Formula, Symmetry, Case, Theory, Calculated energy band gap [eV], observed
Ga3NP2, Imm2, -, DFT-HSE06, 1.19, -
Be2ZnHgS4, P-42m, (001) in-plane biaxial strain of -0.5%, GLLB-SC, 3.12, -
InGa3PSb3, P3m1, -2% uniaxial strain along [1-100], r²SCAN+rVV10, 0.00, -
InBN2, P-4m2, -, HSEsol, 1.94, -
BaLaCu4, P6/mmm, constrained to the BaLaZn4 lattice, DFT-HSE06, 0.00, -
CdPb2S3, Immm, -, DD-RSH-CAM, 1.14, -
hexagonal GaP, -, at p = 2 GPa, PBEsol+D4, 1.34, "GaP (wurtzite, P63mc): band gap 2.13 eV (nanostructure, 4 K)"
TeSe3O, P1, (010) in-plane biaxial strain of -2%, r²SCAN50, 4.46, -
delta-WN, -, "[1-100], [11-20] shear strain component = +3.6%", r²SCAN+rVV10, 0.00, -
Pb6HfO8, Fm-3m, -, DFT-HSE06, 0.82, -
Cs2Cu2Cl2IBr, Amm2, "+4.5% uniaxial deformation along [001], cell otherwise fixed", DFT-HSE06, 3.20, -
Co2ZrGe2, I4/mmm, (110) in-plane biaxial strain of -0.8%, DFT-HSE06, 0.00, -
Au2SbAsS4, P1, -1% biaxial strain in the (010) plane, LAK, 1.32, -
AuInSn, P2/m, -, DFT-HSE06, 0.00, -
HfMo5Ga2, P-4m2, constrained to the HfCr5Ga2 lattice, DFT-r2SCAN, 0.00, -
HgMg3Te4, P-43m, -, DD-r²SCANH, 2.33, -
Mg2Si, Fm-3m, -1.5% biaxial strain in the (110) plane, DFT-PBEsol, 0.00, unstrained Mg2Si (Fm-3m): band gap 0.77 eV (extrapolated to 0 K)
Cs2RbTlCl4, I4/mmm, -, DFT-r2SCAN, 4.40, -
MgMoN2, P63/mmc, +1.6% uniaxial strain along [11-20], GLLB-SC, 1.04, -
fluorite-type PtSn2, -, -, WC, 0.00, -
CsKZn2P2, P-3m1, -, RS-DDH, 1.30, -
ScInAlN3, P3m1, -1.5% uniaxial deformation along [1-100], DFT-HSE06, 2.82, -
MnRh2Ga, Fm-3m, -, HSEsol, 0.00, -
SbN2SeS, C2/m, -, DFT (LDA), 0.00, -
ScZnCoGa, F-43m, -, PBEsol+DMFT, 0.00, -
TiAgF6, P-1, (001) in-plane biaxial strain of +1%, HISS, 3.88, -
Nb2Mo, I4/mmm, -, DFT-r2SCAN, 0.00, -
Ca2Ag, I4/mmm, -, BEEF-vdW, 0.00, -
β-white P, -, -, r²SCAN+D3(BJ), 3.20, band gap 1.9 eV (fibrous red phosphorus)
AgAlTe2, Pmn21, (100) in-plane biaxial strain of +1.6%, DFT-HSE06, 0.60, unstrained AgAlTe2 (I-42d): band gap 2.27 eV
AgGaSe2, P42/m, -, DFT-r2SCAN, 2.48, "AgGaSe2 (chalcopyrite, I-42d): band gap 1.8 eV (298 K)"
stannite Cu2ZnSiTe4, -, -, HISS+SOC, 1.20, "band gap 1.47 eV (stannite, 300 K, direct)"